Crystal & Space group & Functional & Volume [Å³/atom] & experiment \\
\hline
ulexite (NaCaB5O6(OH)6·5H2O) & - & r2SCAN & 8 & volume 8.61 Å³/atom (diffraction) \\
L10 PtFe & - & BLYP & 15 & volume 13.80 Å³/atom (diffraction) \\
CaO & - & vdW-DF3-opt2 & 14 & volume 13.97 Å³/atom (293 K, diffraction) \\
ZrGeTe4 & Cmc2_1 & LAK & 34 & volume 29.04 Å³/atom (150 K, diffraction) \\
TlAsSe2 & P2_1/c & r2SCAN & 29 & volume 27.29 Å³/atom (293 K, diffraction) \\
A15 V3Ge & Pm-3n & LDA & 13 & volume 13.61 Å³/atom (diffraction) \\
Rh3Ce & Pm-3m & PBE & 17 & volume 16.28 Å³/atom (diffraction) \\
V4AlS8 & F-43m & HSEsol & 18 & - \\
CsCdInTe3 & C2/c & PBE & 43 & volume 39.58 Å³/atom (293 K, diffraction) \\
Al2Yb & Fd-3m & MACE-MPA-0 (a learned potential that was trained on PBE), at its own relaxed structure and not DFT's & 21 & - \\
Ga2Ru & Fddd & HSE06+D3 & 13 & - \\
α-CdSO4 & Pmn2_1 & PBE+D3 & 12 & volume 12.12 Å³/atom (diffraction) \\
half-Heusler SnPdHf & - & r²SCAN+rVV10 & 21 & volume 20.83 Å³/atom (diffraction) \\
SnGaKSe4 & I222 & PBEsol & 30 & - \\
Pd2LaAs2 & I4/mmm & r²SCAN+D3 & 19 & - \\
stannite SnCoCu2S4 & - & BEEF-vdW & 20 & volume 19.63 Å³/atom (diffraction) \\